formula; symmetry; case; method; remark; result; lab value
As1 Ga5 N4; R3m; -; GFN1-xTB (tight binding); -; frequency of the lowest Γ-point optical mode (negative values denote imaginary frequencies) 35.62 cm⁻¹; -
Se5 Te3 W4; Pm; -; PBEsol; doubtful: it includes the strain energy of another functional's geometry; formation energy per atom -0.30 eV per atom; -
Co3 Ni1 Si8; I4/mmm; (001) in-plane biaxial strain of +2.25%, no out-of-plane cell relaxation; GFN1-xTB (tight binding); -; "energy difference ΔE with respect to the unstrained lattice 12.67 meV atom⁻¹; average in-plane stress (σxx + σyy)/2 (tensile > 0) 5.967 GPa"; -
N3 Nb1 Ta5; Cm; -1% equibiaxial strain in (001); r2SCAN; -; "maximum first-shell bond length around tantalum 2.157 angstrom; perpendicular strain ε⊥ along the (001) normal 0.934 %"; -
Si1 Sn1; Imm2; +1.2% equibiaxial strain in (001); PBE; -; "a-axis length 4.299 angstrom; length of lattice vector b 4.349 angstrom; c-axis length 18.09 angstrom; density 4.324 g/cm^3; average nearest-neighbor distance 2.583 angstrom; min. Si–1NN distance 2.482 angstrom"; -
Ga3Al2As2Sb3; Imm2; -; optB86b-vdW; -; calculated bandgap energy 0.28 eV; -
NiPt; P3m1; -; PET-OMat-S (machine-learned potential); -; mean atomic volume 13.5 Å³ per atom; -
Pt1 Ru3; Pmm2; +0.8% [010] uniaxial strain; r2SCAN; -; mean atomic volume 14.0 Å³ per atom; -
Mg1 Mn2 O4; Fd-3m; -; LDA; -; mean atomic volume 9.4 Å³ per atom; Mg1 Mn2 O4 (I41/amd): volume = 10.88 Å³/atom (diffraction)
tetragonal SrTiO3; -; +1% [001] uniaxial strain; LDA; -; calculated smallest direct gap 1.929 eV; unstrained SrTiO3 (I4/mcm): band gap = 3.2 eV (single crystal, 4.2 K, spectroscopic ellipsometry)
SiC; Imm2; -; PBE; -; Debye temperature derived from elastic moduli 981.4 K; SiC (phase not stated): Debye temperature = 1200 K (298 K)
HfZr2SiO8; Pmm2; -; r2SCAN+rVV10; -; electron effective mass 0.43 mₑ; -
B4 Gd1 Ni4; P4_2/nmc; -; PBE+U; -; net magnetization 0.80 μB/atom; -
AgGaTe2; I-42d; -; PBE+D3; -; mean atomic volume 30.9 Å³ per atom; volume = 29.51 Å³/atom (diffraction)
B2 CoTi; -; -; EAM (force field); -; "Voigt–Reuss–Hill shear modulus 29.98 GPa; modulus of elasticity (Hill average) 83.49 GPa; single-crystal elastic constant C11 132.6 GPa; single-crystal elastic constant C12 127.3 GPa; single-crystal elastic constant C44 87.65 GPa; isotropic Poisson ratio (VRH) 0.392"; shear modulus = 54 GPa, Young's modulus = 143 GPa, C11 = 203 GPa (rectangular parallelepiped resonance), C12 = 129 GPa (rectangular parallelepiped resonance), C44 = 68 GPa (rectangular parallelepiped resonance)
Ba1 O6 Sr1 Zr2; Imm2; -1% equibiaxial strain in (010); revPBE; doubtful: it includes the strain energy of another functional's geometry; energy difference ΔE with respect to the unstrained lattice 14.34 meV atom⁻¹; -